Computed values

Task: estimate the rVV10 result for C7H5F2NO (P2_1) (remark: without LO-TO splitting).
Answer: highest phonon wavenumber at q = 0 (without LO–TO splitting) 3196 cm-1

Task: estimate the SevenNet-l3i5 (machine-learned potential) result for CdPbSe2 (P3m1) (remark: without LO-TO splitting).
Answer: highest phonon wavenumber at q = 0 (without LO–TO splitting) 168 cm-1

Q: What does GGA-PBEsol give for MoNbN2 (P-6m2) (remark: without LO-TO splitting)?
A: The highest phonon wavenumber at q = 0 (without LO–TO splitting) is 583 cm-1.

Task: estimate the GGA-PBEsol result for wurtzite aluminum arsenide (P6_3mc) (+1% [0001] uniaxial strain) (remark: without LO-TO splitting).
Answer: highest phonon wavenumber at q = 0 (without LO–TO splitting) 353 cm-1
Experimentally, unstrained AlAs (zinc blende, F-43m) has a highest zone-centre phonon of 363 cm⁻¹ (Raman).

Task: estimate the SevenNet-0 (machine-learned potential) result for PtCu2Al3 (P4/mmm) (remark: without LO-TO splitting).
Answer: highest phonon wavenumber at q = 0 (without LO–TO splitting) 372 cm-1

Q: What does PET-OMAD-S (machine-learned potential) give for Zn2Mo2C (P6_3/mmc) (remark: without LO-TO splitting)?
A: The highest phonon wavenumber at q = 0 (without LO–TO splitting) is 679 cm-1.

Task: estimate the PET-OMat-S (machine-learned potential) result for Pd2CoTi3Ge3 (Amm2) (remark: without LO-TO splitting).
Answer: highest phonon wavenumber at q = 0 (without LO–TO splitting) 277 cm-1

Q: What does GGA-PBEsol give for Pt2PdMg4 (R-3m) (remark: without LO-TO splitting)?
A: The highest phonon wavenumber at q = 0 (without LO–TO splitting) is 309 cm-1.

Q: What does MACE-MPA-0 (machine-learned potential) give for Ag4Hg2Si2SeSTe6 (P1) (remark: without LO-TO splitting)?
A: The highest phonon wavenumber at q = 0 (without LO–TO splitting) is 418 cm-1.

Q: What does optB86b-vdW give for SnNiCo2 (P4/mmm) (remark: without LO-TO splitting)?
A: The highest phonon wavenumber at q = 0 (without LO–TO splitting) is 265 cm-1.

Q: What does GGA-PBEsol give for Cu3S2Se (R3m) (remark: without LO-TO splitting)?
A: The highest phonon wavenumber at q = 0 (without LO–TO splitting) is 334 cm-1.

Task: estimate the SevenNet-0 (machine-learned potential) result for Ta2Sr3O8 (R-3m) (remark: without LO-TO splitting).
Answer: highest phonon wavenumber at q = 0 (without LO–TO splitting) 868 cm-1